DFT results

Within DFT (PBEsol), BaZnF5 in C2/c is found to have a crystal density of 4.043 g/cm^3, a mean nearest-neighbour distance of 2.003 angstrom, a unit-cell parameter a of 9.588 angstrom, a cell parameter along the b axis of 6.840 angstrom, a c-axis lattice parameter of 8.254 angstrom and an angle β between the conventional lattice vectors a and c of 115.4 deg.
PtSi2 in Fm-3m was studied in hybrid DFT (HSE06), where its electronic density of states near the Fermi level (within about 0.4 eV) equals 0.224 states/eV per atom.
Cu2TaNbO6 in C2/m was studied in MACE-MPA-0 (machine-learned potential), where its transverse acoustic velocity vT in polycrystalline form equals 2.043 km s⁻¹ and its elastic-constant Debye temperature TD equals 278.5 K.
La3Sb4Sc4Y in I4mm ([001], [100] shear strain component = +1.8%) was studied in MVS, where its electronic density of states near the Fermi level (within about 0.4 eV) equals 0.878 states/eV per atom.
InPSi in R3m was studied in optB88-vdW (remark: doubtful: it includes the strain energy of another functional's geometry), where its formation energy per atom equals -0.1 eV/atom.
CuGeP3Si in Cm was studied in DFT (r2SCAN), where its electronic density of states near the Fermi level (within about 0.2 eV) equals 0.049 states/eV per atom.
Within DFT (r2SCAN), AlCuPtTi in F-43m is found to have a formation energy per atom of -0.8 eV/atom.
BNiRh2Y in P4/mmm (uniaxially strained by -1% along [100]) was studied in DFT (r2SCAN) (remark: without LO-TO splitting), where its highest Γ-point phonon frequency equals 542 cm-1.
Co2Ge2LaZr in P-3m1 was studied in DFT (r2SCAN), where its lowest zone-center optical phonon frequency (negative if imaginary) equals 101.2 cm-1.
Ba4TeO3 in Pm-3m was studied in PET-MAD-S 1.6 (machine-learned potential), where its isotropic shear modulus μ (Hill approximation) equals 33.32 GPa, its Young's modulus (Voigt–Reuss–Hill average) equals 80.54 GPa, its maximum zone-centre vibrational frequency of the computational cell equals 223.9 cm-1, its polycrystalline Poisson's ratio ν (Hill average) equals 0.209, its longitudinal sound velocity vl (polycrystalline) equals 4.154 km s⁻¹ and its transverse acoustic velocity vT in polycrystalline form equals 2.520 km s⁻¹.
BaCaGaIr in R3m was studied in DFT (r2SCAN), where its electronic density of states near the Fermi level (within about 0.2 eV) equals 0.748 states/eV per atom, its direction-averaged Drude plasma frequency equals 2.209 eV, its Drude plasma frequency for light polarized in the basal plane equals 2.292 eV, its c-axis unscreened plasma energy equals 2.032 eV, its (ρλ)_avg over directions equals 34.77 10⁻¹⁶ Ω m² and its (ρλ)_ab equals 33.08 10⁻¹⁶ Ω m².
Within hybrid DFT (HSE06), stannite CdCu2SiTe4 ([100] axis strained by -3%, remaining dimensions unchanged) is found to have a lowest zone-center optical phonon frequency (negative if imaginary) of 41.74 cm-1.
Within EAM (force field), Ni4CuAgAl2 in Cmmm (remark: doubtful: it relaxed to a cell whose proportions differ from the given one's by over 8%) is found to have a bulk modulus K of 94 GPa.
Cu4PbSnTe6 in Cm was studied in hybrid DFT (HSE06), where its bulk modulus K equals 46 GPa.
Within GFN1-xTB (tight binding), silicon carbide in P-6m2 (uniaxially strained by -3% along [0001]) is found to have a strain energy per atom of 0.913 meV atom⁻¹ and a σ_uniaxial (tensile > 0) of -0.640 GPa.
Within PET-OMat-S (machine-learned potential), InP in P42/mnm is found to have a lowest zone-center optical phonon frequency (negative if imaginary) of 27.39 cm-1.
Within HSE06+D3(BJ), 1T-platinum diselenide in P-3m1 (remark: doubtful: it relaxed to a cell whose proportions differ from the given one's by over 8%) is found to have an electronic density of states near the Fermi level (within about 0.2 eV) of 0.179 states/eV per atom and an average vF of 3.898 10⁵ m/s.
MnPt8 in I4/mmm ([100], [001] shear strain component = +6.75%) was studied in DFT-LDA, where its electronic density of states near the Fermi level (within about 0.2 eV) equals 1.249 states/eV per atom, its spin polarization near EF equals 26.16 % and its maximum spin magnetic moment on a single atom equals 3.422 μ_B.
Within LAK, Y2Mn2FeCoGe4 in C222 (remark: doubtful: it includes the strain energy of another functional's geometry) is found to have a formation energy per atom of -0.4 eV/atom.
Within N12, zinc-blende mercuric selenide (uniaxially strained by -0.5% along [111]) (remark: without LO-TO splitting) is found to have a highest Γ-point phonon frequency of 118 cm-1. In the lab, unstrained HgSe (F-43m) shows a highest zone-centre phonon of 133 cm⁻¹ (90 K, Raman scattering).
Within hybrid DFT (HSE06), MgMo2O4 in Fd-3m (at 6 GPa) is found to have a mean atomic volume of 11 Å^3/atom.
HgAsOSe in C2 was studied in TM, where its mean atomic volume equals 21 Å^3/atom.
HgMg2Se5Zn2 in R3m was studied in DFT (r2SCAN), where its formation energy per atom equals -0.9 eV/atom.
cubic hafnium(IV) nitride in I-43d (uniaxially strained by -3% along [110]) was studied in DFT (r2SCAN), where its strain energy per atom equals 10.53 meV atom⁻¹ and its σ_uniaxial (tensile > 0) equals -11.04 GPa.
Within PET-MAD-S 1.6 (machine-learned potential), CaNRh in P4/mmm is found to have a bulk modulus K of 106 GPa.
Within MS0, AgGaHg2SSe3 in Cm (remark: doubtful: it includes the strain energy of another functional's geometry) is found to have a formation energy per atom of -0.3 eV/atom.
Within PET-OMAD-S (machine-learned potential), CuAu-type IrNb (uniaxially strained by -1% along [100]) is found to have a lowest zone-center optical phonon frequency (negative if imaginary) of 148.8 cm-1.
Within hybrid DFT (HSE06), HfO8Sn3 in I-42m is found to have a mean atomic volume of 11 Å^3/atom.
AsBaBrMg in P4/nmm (-2% (110) biaxial strain) was studied in DFT (r2SCAN) (remark: without LO-TO splitting), where its highest Γ-point phonon frequency equals 275 cm-1.
Pb4SSe2Te in P2/m (-1.6% biaxial strain in the (001) plane) was studied in DFT (r2SCAN), where its strain energy per atom equals 3.584 meV atom⁻¹ and its ⟨σ∥⟩ (tension positive) equals -1.201 GPa.
ilmenite cadmium metastannate (-2.4% (10-10) biaxial strain) was studied in DFT (r2SCAN) (remark: without LO-TO splitting), where its highest Γ-point phonon frequency equals 642 cm-1.
barium monoxide in P6_3/mmc was studied in DFT-LDA (remark: without LO-TO splitting), where its highest Γ-point phonon frequency equals 273 cm-1. In the lab, BaO (Fm-3m) shows a highest zone-centre phonon of 146 cm⁻¹ (infrared TO mode).